Computed values

Q: What does Stillinger-Weber (force field) give for metacinnabar (mercury sulfide) (+1% uniaxial strain along [001]) (remark: without LO-TO splitting)?
A: The highest-frequency Γ mode without LO–TO splitting is 349 cm^-1.
As measured, HgS (F-43m) has a highest zone-centre phonon of 177 cm⁻¹ (film, optical spectra).

Q: What does DFT-PBEsol give for BaSr2ZrAl2O9 (P-3m1) (+0.5% biaxial strain in the (0001) plane) (remark: without LO-TO splitting)?
A: The highest-frequency Γ mode without LO–TO splitting is 760 cm^-1.

Task: estimate the DFT-HSE06 result for chalcopyrite AgGaSe2 (I-42d) (+2.4% uniaxial strain along [110]) (remark: without LO-TO splitting).
Answer: highest-frequency Γ mode without LO–TO splitting 243 cm^-1
In the lab, unstrained AgGaSe2 (I-42d) shows a highest zone-centre phonon of 252 cm⁻¹ (by infrared spectroscopy).

Q: What does MACE-MPA-0 (machine-learned potential) give for Ca2CoNiIn4 (Amm2) (remark: without LO-TO splitting)?
A: The highest-frequency Γ mode without LO–TO splitting is 167 cm^-1.